Calculated properties

ScInSe3 [P21/m] was studied in DFT-PBEsol, where its transverse speed of sound in a polycrystal equals 1.629 km/s and its elastic Debye temperature equals 181.5 K.
In the lab, VYO4 (I41/amd) shows a band gap of 3.8 eV. Within DFT-HSE06, tetragonal VYO4 [I4_1/amd] is found to have a computed band gap of 4.44 eV.
orthorhombic Pt3SiGe [Cmcm] was studied in LAK (remark: doubtful: it includes the strain energy of another functional's geometry), where its formation energy equals -0.51 eV per atom.
Experiment gives unstrained InSb (F-43m) a thermal conductivity of 20 W/(m K) (300 K) and a thermal conductivity of 16 W/(m K) (300 K, lattice part). Experiment gives unstrained InSb (zincblende, F-43m) a thermal conductivity of 18 W/(m K) (298 K). Within DFT-PBEsol, zinc-blende InSb [F-43m] ((001) plane strained biaxially by +3%) is found to have a lowest optical phonon at the zone centre (negative if imaginary) of 165.5 cm⁻¹, a mean lattice thermal conductivity at 300 K of 12.34 W/(m K), a lattice thermal conductivity across the c axis at 300 K of 12.69 W/(m K), a lattice thermal conductivity along the c axis at 300 K of 11.62 W/(m K) and a mean lattice thermal conductivity at 300 K with a single isotope of each element of 12.40 W/(m K).
tetragonal InNi5Te [P4/mmm] was studied in MACE-MPA-0 (machine-learned potential), where its bulk modulus equals 139 GPa.
Within DFT-r2SCAN, In2GaPAs2 [I-4m2] is found to have a formation energy of -0.39 eV per atom.
Within LDA+SOC, tetragonal Pd5PtAs [P4/mmm] is found to have a density of states within about 0.2 eV of the Fermi level of 0.726 states/eV per atom.
Within MACE-MPA-0+D3(BJ) (machine-learned potential), orthorhombic BiSbO4 [Cmc2_1] is found to have a bulk modulus of 117 GPa.
Pt4AgTiCu4 [Pmmm] (-4.5% biaxial strain in the (100) plane) was studied in TM, where its density of states within about 0.2 eV of the Fermi level equals 0.400 states/eV per atom, its energy relative to the unstrained cell equals 46.69 meV/atom and its mean in-plane stress, positive in tension equals -11.37 GPa.
Within MN15-L, HgSiPH [P3m1] is found to have a hole mass (harmonic mean over directions) of 0.450 m_e.
Within MACE-MPA-0 (machine-learned potential), tetragonal AlPd2LaMg [I-4m2] is found to have a shear modulus (Hill average) of 20.18 GPa, a Young's modulus (Hill average) of 55.32 GPa, an elastic constant C11 of 89.49 GPa, an elastic constant C12 of 59.40 GPa, an elastic constant C13 of 62.44 GPa and an elastic constant C33 of 96.94 GPa.
Sc6RuP2 [P-62m] was studied in DFT-HSE06, where its formation energy equals -0.93 eV per atom.
HfLuB4 [Pmmm] was studied in MVS, where its density of states within about 0.2 eV of the Fermi level equals 0.175 states/eV per atom.
monoclinic Sn2Ge3Se2Te2S [Cm] was studied in DFT-r2SCAN (remark: doubtful: the cell and its end members may not have kept one structure), where its energy of mixing from Sn2Ge3Se2Te3 and Sn2Ge3Se2S3 in the Cm structure equals 21.43 meV/atom.
Within PET-MAD-S 1.6 (machine-learned potential), MgGaScSe2Te2 [C2] is found to have a volume of 30.9 Å³ per atom.
Within DFT-PBEsol, rhombohedral GeSi8C [R3m] is found to have a volume of 18.3 Å³ per atom.